Calculated properties

BaCrF$_6$ in R$\bar{3}$m, No. 166, -1% biaxial strain in the (0001) plane
functional: DFT-LDA
D(E) averaged from about 0.2 eV below to about 0.2 eV above E$_F$: 0.914 states/eV per atom
spin polarization P close to the Fermi level: 100 %
maximum atom-resolved spin moment: 1.857 Bohr magnetons

In2AlP2As in I-4m2, at 3 GPa
functional: r2SCAN meta-GGA
remark: without LO-TO splitting
highest phonon wavenumber at q = 0 (without LO–TO splitting): 421 cm^-1

ordered AlP$_{0.75}$As$_{0.25}$ in P$\bar{4}$m2, No. 115, -1.6% uniaxial strain along [100]
functional: DFT (PBEsol)
minimum optical phonon frequency ω$_{min}$ at the Γ point (imaginary modes negative): 90.16 cm^-1
lattice thermal conductivity at 300 K, averaged over x, y and z: 40.95 W/(m K)
lattice contribution to the thermal conductivity normal to the c axis at 300 K: 45.74 W/(m K)
κ$_L$ along the c axis at 300 K: 31.37 W/(m K)
mean κ$_{lat}$ of the monoisotopic crystal at T = 300 K: 40.95 W/(m K)

TaNbCSe$_2$ in P3m1, No. 156
functional: rev-vdW-DF2
average volume per atom: 17.5 A^3/atom

Zn$_2$GeSiP$_4$ in I$\bar{4}$, No. 82
functional: DFT (PBEsol)
formation energy: -0.27 eV atom⁻¹

cubic perovskite CaSnO$_3$
functional: MVS
theoretical band gap: 3.19 eV
observed: CaSnO3 (Pnma): band gap = 4.4 eV (powder, diffuse reflectance)

K$_3$ScNb$_2$O$_8$ in P$\bar{3}$m1, No. 164
functional: DFT (PBEsol)
remark: without LO-TO splitting
highest phonon wavenumber at q = 0 (without LO–TO splitting): 888 cm^-1

NbMo$_4$ in R$\bar{3}$m, No. 166, on the lattice of VMo4
functional: PET-OMat-S (machine-learned potential)
remark: without LO-TO splitting
highest phonon wavenumber at q = 0 (without LO–TO splitting): 266 cm^-1

CdZn$_2$SSe$_2$ in Cm, No. 8
functional: HSEsol
theoretical band gap: 1.97 eV

InSe in Pnnm, No. 58
functional: r2SCAN meta-GGA
density: 5.797 g/cm^3
average nearest-neighbor distance: 2.647 angstrom
a-axis lattice constant: 4.875 angstrom
b-axis lattice constant: 11.02 angstrom
unit-cell parameter c: 4.135 angstrom
average Se-site bond length (3 nearest neighbors): 2.675 angstrom
observed: InSe (phase not stated): density = 5.55 g/cm³

Rb$_2$Cs$_2$OBr$_2$ in I4/mmm, No. 139
functional: revTPSS
average volume per atom: 42.0 A^3/atom

PtTe$_5$ in Cmmm, No. 65
functional: LDA (VWN)
D(E) averaged from about 0.2 eV below to about 0.2 eV above E$_F$: 0.299 states/eV per atom

In2Ga2AsP2Sb in P2, +2% biaxial strain in the (100) plane
functional: DFT-LDA
average volume per atom: 25.3 A^3/atom

NiGaAs in P4/nmm, No. 129
functional: SevenNet-l3i5 (machine-learned potential)
formation energy: -0.19 eV atom⁻¹

SrYAlGa$_3$ in R3m, No. 160
functional: DFT (PBEsol)
bulk modulus K: 66 GPa

Cu2SbTe in Amm2
functional: r2SCAN meta-GGA
bulk resistivity at room temperature: 22.7 uOhm cm